Computed values

SnSSe [P63mc], P substituting for Se, under +0.75% of biaxial strain in the (0001) plane (on the ordered crystal's own axes), 1 in 8 by r2SCAN+D3(BJ) => computed maximum gap around the Fermi energy 0.445 eV, computed energy gap between occupied and unoccupied states 0.000 eV [experimental value: SnSSe (alloy, P-3m1): band gap 1.59 eV (nanostructure, diffuse reflectance)]
TaMoSe4 [P-6m2] by PBE+D3(BJ) => density of electronic states g(E) within roughly 0.4 eV on either side of the Fermi level 0.368 states/eV per atom
In2AlAsSb2 [No. 156], (11-20) face, film thickness 6.7 Å by DFT-PBEsol => ionization potential 4.75 eV
MgHgZnTe3 [No. 156], (11-20) face, film thickness 9.0 Å by PBE+D3 (remark: doubtful: it includes the strain energy of another functional's geometry) => specific surface energy 0.34 J/m2
TaNbAsP [No. 7], P-site Se, 12.5% Se doping by DFT-PBE => lattice parameter a 4.834 Å, b 4.827 Å, unit cell dimension c 6.280 Å, average of the 6 shortest interatomic distances from the doping site 2.643 Å, change in cell volume per atom 0.657 %
ZnCdGeSiO6 [R3] by MACE-MPA-0 (machine-learned potential) => formation energy per atom -1.90 eV/atom
ordered AlP0.4As0.6 [No. 8], neutral P vacancy (site 1 of 2), 30 atoms per supercell, pure elements as reference by SevenNet-l3i5 (machine-learned potential) => E_f 3.83 eV
ordered Mg0.2Zn0.8Te [No. 160] by PET-OMAD-S (machine-learned potential) (remark: without LO-TO splitting) => highest phonon wavenumber at q = 0 (without LO–TO splitting) 284 cm^-1
ZrSn3Se8 [No. 164], 2D sheet, layer number N = 1 by DFT (LDA) => E_vac − E_CBM 5.98 eV
GeTiO3 [No. 148], 2D sheet, layer number N = 1 by DFT-HSE06 => ionization potential 6.35 eV
AgAl [No. 166], (10-11) face, film thickness 5.1 Å by PW91 => specific surface energy 0.89 J/m2
TiPdSi2 [No. 11] by WC => mean atomic volume 14.8 Å^3/atom
KH2PO3Te [No. 8], P-site As, substituted fraction x = 1/4 by PBEsol+D3(BJ) => computed maximum gap around the Fermi energy 1.924 eV, computed energy gap between occupied and unoccupied states 1.924 eV
BiSc2InN4 [No. 123], neutral Bi vacancy, 32 atoms per supercell, pure elements as reference by DFT-PBE (remark: doubtful: it includes the strain energy of another functional's geometry) => E_f -0.83 eV
KAg2AsO4 [No. 121], (100) face, film thickness 8.8 Å by SevenNet-0 (machine-learned potential) => specific surface energy 0.26 J/m2
CoNi3Si8 [No. 221], neutral Si on the Ni site, 24 atoms per supercell, pure elements as reference by PW91 (remark: doubtful: it includes the strain energy of another functional's geometry) => E_f 3.21 eV
Sc2InN3 [I4/mmm] by DFT-PBE => bulk modulus B 183 GPa
half-Heusler MgCuSn by PET-OMAD-S (machine-learned potential) => mean atomic volume 19.4 Å^3/atom [experimental value: volume 20.09 Å³/atom (diffraction)]
SrAl4 [No. 139], (100) face, film thickness 8.8 Å by PBE+D3 (remark: doubtful) => density of electronic states g(E) within roughly 0.2 eV on either side of the Fermi level 0.409 states/eV per atom
Bi2S2Se, sheet by DFT-PBE (remark: doubtful) => ionization potential 6.05 eV
ordered Ga0.6Al0.4N [No. 119], Ga-site Si (site 2 of 2), substituted fraction x = 1/15 by PW91 (remark: doubtful: it includes the strain energy of another functional's geometry) => ΔE_sub -0.09 eV
MoPt, (100) film, about 9 Å thick ({0001} on the underlying hexagonal axes), with Ni for the outermost Mo by DFT-PBE => average nearest-neighbor distance 2.606 Å, thickness d from the bottommost to the topmost atom 6.562 Å, minimum distance d_min from a substitution site to any atom in the rest of the slab 2.528 Å
SnSi2Ge3 [No. 3], Si-site Al (site 1 of 3), substituted fraction x = 1/8 by PET-OMat-S (machine-learned potential) => ΔE_sub -0.05 eV
ordered Sn0.5Si0.5O2 [No. 65] by DFT-r2SCAN => lattice parameter a 6.251 Å, b 6.422 Å, unit cell dimension c 2.945 Å